Computed values

r2SCAN run on tetragonal Ba5Fe2SbO10 [I4/mmm] finished: total magnetic moment per atom = 0.00 μB/atom
PBEsol run on ZrMoO5 [Pmn21] finished: ρ_calc = 4.432 g/cm3, mean nearest-neighbour distance = 1.882 angstrom, a-axis lattice constant = 3.829 angstrom, unit cell dimension b = 3.930 angstrom, lattice parameter c = 13.30 angstrom, average nearest-neighbor distance at the 6-coordinate Mo site = 1.937 angstrom
rev-vdW-DF2 run on rhombohedral chromium tribromide, -1.5% isotropic strain within the (0001) plane finished: average volume per atom = 25.7 Å^3/atom; vs measured: unstrained CrBr3 (R-3): volume = 25.74 Å³/atom (diffraction)
MACE-MPA-0+D3(BJ) (machine-learned potential) run on SnSi4C5 [I-4m2] finished: ΔHf = -0.08 eV/atom